Simulation summary

[r2SCAN+D3(BJ)-ATM] C₅H₁₁NO₂ (P2₁/c, monoclinic): conduction-band effective mass = 1.53 m_0
[PBEsol+D3(BJ)] SbN₉ (R3̄, rhombohedral), 2 GPa: calculated band gap = 2.59 eV
[r²SCAN] ZrRuCoGa (P4/nmm) (remark: doubtful): largest local magnetic moment (spin contribution) = 0.715 μ_B
[MACE-MPA-0 (machine-learned potential)] Ge6Se5Te (C2/m): isotropic shear modulus μ (Hill approximation) = 26.74 GPa, E_VRH = 63.02 GPa, Poisson's ratio (Voigt–Reuss–Hill average) = 0.179, longitudinal sound velocity vl (polycrystalline) = 3.503 km s⁻¹, speed of sound (shear waves, polycrystal) = 2.191 km s⁻¹, Debye temperature from elastic wave velocities = 249.8 K
[GGA-PBEsol] Ga₂Ti₂Fe (P4/mbm, tetragonal), biaxial ε∥ = -3%, (001) plane: out-of-plane strain normal to (001) = 3.064 %
[HLE16] HgZn₅Se₃Te₃ (P3m1, trigonal), 1.5 GPa: optical transition energy (median) = 5.303 eV
[GGA-PBEsol] SrNa₄CS (P6̄m2, hexagonal): V/N = 23.3 Å3/atom
[vdW-DF-cx] fluorine (I4/m, tetragonal), 4 GPa: calculated Eg^dir = 2.343 eV
[HSE] TiAl2 (Cmmm): DOS within ~0.2 eV of EF = 0.301 states/eV per atom
[r²SCAN] BiCuAg (I4/mmm, tetragonal): V/N = 20.2 Å3/atom
[SOGGA] Pt₈Co₃ (C2/m, monoclinic), same cell size and shape as Co₃Ni₈: calculated band gap = 0.00 eV
[PET-OMat-S (machine-learned potential)] GaFeSc₂C (P4/mmm, tetragonal): lowest zone-center optical phonon frequency (negative if imaginary) = 53.48 cm-1
[EAM (force field)] Al₄Cu₃PtTa₄ (Amm2, orthorhombic), 10 GPa: V/N = 14.5 Å3/atom
[rev-vdW-DF2] CaSbSe₃ (R3̄, rhombohedral), same cell size and shape as CaSbS₃: conduction-band effective mass = 0.55 m_0
[HSE] rock-salt yttrium mononitride (Fm3̄m, cubic), biaxial ε∥ = -0.5%, (111) plane: a = 4.869 Å, mass density = 5.922 g/cc, mean NN distance = 2.435 Å, minimum distance from Y to its nearest neighbors = 2.435 Å, longest Y–neighbour distance in the first coordination sphere = 2.435 Å, out-of-plane strain normal to (111) = 0.230 %; vs lab value: unstrained YN (Fm-3m): a = 4.88 Å (X-ray diffraction), density = 5.89 g/cm³ (X-ray density)
[MACE-MPA-0 (machine-learned potential)] InRuS₄ (P2₁/c, monoclinic): heat of formation = -0.27 eV atom⁻¹
[SevenNet-l3i5 (machine-learned potential)] SrHfTeO6 (P312): lowest zone-center optical phonon frequency (negative if imaginary) = 90.81 cm-1
[LDA] Al₃In₅Ba₂ (P4̄m2, tetragonal), biaxial ε∥ = +1.5%, (001) plane (remark: doubtful): DOS within ~0.2 eV of EF = 0.361 states/eV per atom
[vdW-DF-C09] SnGeBi₄Te₈ (Cm, monoclinic), +3% strain applied along the [010] axis: V/N = 32.9 Å3/atom
[rVV10] C₁₀H₁₀F₆IN₂P (C2/m, monoclinic), biaxial ε∥ = -1%, (100) plane (remark: doubtful): conduction-band effective mass = 2.62 m_0
[r2SCAN+rVV10] C₁₀H₁₀Br₂N₂Pd (C2/m, monoclinic): calculated Eg^dir = 2.376 eV
[HSE] ZrAl₂CaO₆ (R3, rhombohedral): heat of formation = -3.27 eV atom⁻¹
[GGA-PBEsol] Mn2Fe2Co3 (R3m): a = 2.452 Å, c-axis lattice parameter = 42.21 Å, mass density = 9.028 g/cc, mean NN distance = 2.435 Å
[N12] ZnRu₄Ta₃ (R3̄m, rhombohedral): V/N = 14.9 Å3/atom
[GGA-PBEsol] CaAu2 (P6/mmm): DOS within ~0.2 eV of EF = 0.296 states/eV per atom, isotropic shear modulus μ (Hill approximation) = 19.02 GPa, E_VRH = 52.34 GPa, elastic constant C11 = 143.6 GPa, elastic constant C12 = 119.1 GPa, elastic constant C13 = 40.31 GPa
[HSE] TlSrO₆I (P312, trigonal), -2% strain applied along the [11̄00] axis: calculated band gap = 3.41 eV
[GGA-PBEsol] TiLi₂N₂ (P3̄m1, trigonal): calculated Eg^dir = 1.514 eV
[rev-vdW-DF2] Al₂Ag₂NiRhTi₂ (F222, orthorhombic): DOS within ~0.4 eV of EF = 0.724 states/eV per atom
[r²SCAN] K4Li2AlGaP4 (I222), at 8 GPa: conduction-band effective mass = 0.63 m_0
[PBEsol+DMFT] WPt2Co (Cmcm): maximum dynamically screened moment of a d shell in the paramagnetic state = 0.410 μ_B, maximum instantaneous local moment of a d shell = 1.503 μ_B, m*/m_band = 1.376
[GGA-PBEsol] MgSc2HfO6 (R3): bulk modulus B = 173 GPa
[GGA-PBEsol] Sn2Si4GeC (Pm), at 4.5 GPa: V/N = 19.7 Å3/atom